DFT results

[PBE] CdGeAs4P2 [P-6m2], at 3 GPa: V/N = 19.0 Å^3/atom
[EAM (force field)] D022 TaPd3 [I4/mmm]: V/N = 15.7 Å^3/atom [lab value: volume 15.01 Å³/atom (diffraction)]
[PET-OMAD-S (machine-learned potential)] TiNbMo2 [P2/m]: V/N = 15.8 Å^3/atom
[r2SCAN] GaAl2Sb3 [P3m1]: V/N = 29.2 Å^3/atom